Computed values

At the r²SCAN+rVV10 level, SnAg2BaTe4 (space group I222) shows a V/N of 34 Å^3/atom.
According to DFT (PBEsol), CaRhH3 (space group Pm-3m) has a V/N of 9 Å^3/atom.
According to r²SCAN+rVV10, Na8PdBi7Sb2 (space group P4/mmm) has a V/N of 27 Å^3/atom.
According to DFT (r2SCAN), Al6VTa (space group P4/mmm) has a V/N of 15 Å^3/atom.
At the DFT (r2SCAN) level, MoW2 (space group P-3m1) shows a V/N of 16 Å^3/atom.
Measurements on NaAlSiO4 (P63) find a volume of 13.09 Å³/atom (diffraction). According to r²SCAN+rVV10, nepheline (NaAlSiO4) (space group P63) (no spin) has a V/N of 12 Å^3/atom.
At the r²SCAN+rVV10 level, GaMo2Nb (space group P42/mmc) shows a V/N of 16 Å^3/atom.
At the DFT (r2SCAN) level, NiZr5Sb3 (space group P63/mcm) shows a V/N of 21 Å^3/atom.
Experiment gives PbI2 (R-3m) a volume of 41.84 Å³/atom (diffraction). According to rev-vdW-DF2, PbI2 (lead diiodide) (space group P63/mmc) has a V/N of 42 Å^3/atom.
According to DFT (r2SCAN), Pd3Bi2S2 (space group C2/m) has a V/N of 21 Å^3/atom.
At the DFT (PBEsol) level, AlHgLi2 (space group P4/mmm) shows a V/N of 16 Å^3/atom.
At the DFT (r2SCAN) level, AgTi2(AsO4)3 (space group R-3c) shows a V/N of 14 Å^3/atom.
Experimentally, HgKAs (P63/mmc) has a volume of 29.24 Å³/atom (diffraction). According to r²SCAN+rVV10, HgKAs (space group P63/mmc) has a V/N of 29 Å^3/atom.
Measurements on Li2O (Fm-3m) find a volume of 8.23 Å³/atom (diffraction). At the DFT (r2SCAN) level, Li2O (space group P63/mmc) shows a V/N of 8 Å^3/atom.
Measurements on NaSbS2 (P-1) find a volume of 23.95 Å³/atom (diffraction). According to hybrid DFT (HSE06), NaSbS2 (sodium metathioantimonite) (space group Pc) has a V/N of 25 Å^3/atom.
According to DFT (r2SCAN), TiGeO4 (space group P21/c) has a V/N of 10 Å^3/atom.
According to r²SCAN+rVV10, CaKI2Br (space group Cmcm) has a V/N of 37 Å^3/atom.
Measurements on PtZrGe (Pnma) find a volume of 16.91 Å³/atom (295 K, diffraction). According to DFT (r2SCAN), PtZrGe (space group F-43m) has a V/N of 20 Å^3/atom.
At the DFT (r2SCAN) level, ZnRuLu2 (space group P4/mmm) shows a V/N of 19 Å^3/atom.
At the DFT (r2SCAN) level, Ta2MgS4 (space group Imm2) shows a V/N of 18 Å^3/atom.
When UCr2O6 (P-31m) is measured, the volume is 11.07 Å³/atom (diffraction). According to r²SCAN+U, UCr2O6 (space group P-31m) has a V/N of 11 Å^3/atom.
In the lab, Cd2Nb2O7 (Fd-3m) shows a volume of 12.67 Å³/atom (diffraction). At the DFT (r2SCAN) level, Cd2Nb2O7 (space group Ima2) shows a V/N of 13 Å^3/atom.
According to HSE06+D3, InBiSe3 (space group R-3m) (NSP calculation) has a V/N of 26 Å^3/atom.
As measured, Y2Ge2O7 (P41212) has a volume of 13.01 Å³/atom (295 K, diffraction). According to hybrid DFT (HSE06), Y2Ge2O7 (space group P41212) has a V/N of 13 Å^3/atom.